Computed values

Within HSE06 with independent particles, BaTiO3 (space group Amm2) (wavelength: 589) is found to have an absorption coefficient at 589 nm on HSE06's bands of 0 per μm, an electronic permittivity by independent particles on HSE06's bands of 4.59 and a Abbe number on HSE06's bands of 26.4. In the lab, BaTiO3 (P4mm) shows an electronic permittivity of 5.4. Within HSE06 with independent particles, CeNiB2O6 (space group No. 148) (wavelength: 589) is found to have an absorption coefficient at 589 nm on HSE06's bands of 0 per μm, an electronic permittivity by independent particles on HSE06's bands of 3.83 and a Abbe number on HSE06's bands of 13.3. CuCsTe3 (space group No. 15) (wavelength: 589) was studied in HSE06 with independent particles, where its absorption coefficient at 589 nm on HSE06's bands equals 18.88 per μm and its electronic permittivity by independent particles on HSE06's bands equals 7.95. Within HSE06 with independent particles, alpha-TeO2 (space group No. 92) (wavelength: 589) is found to have an absorption coefficient at 589 nm on HSE06's bands of 0 per μm, an electronic permittivity by independent particles on HSE06's bands of 4.59 and a Abbe number on HSE06's bands of 21.2. Experimentally, it has an electronic permittivity of 5.38 (alpha, tetragonal paratellurite, single crystal, along c, 300 K, FT-IR reflectance).